Lu₂NbO₈Ta in C2 was studied in HSE06@PBE, where its calculated smallest direct gap equals 5.835 eV.
GaInS₃ in Cm (on the lattice of InGaSe3) was studied in DFT-LDA, where its calculated smallest direct gap equals 0.545 eV. In the lab, unstrained GaInS3 (P61) shows a band gap of 2.73 eV (imaging spectroscopic ellipsometry).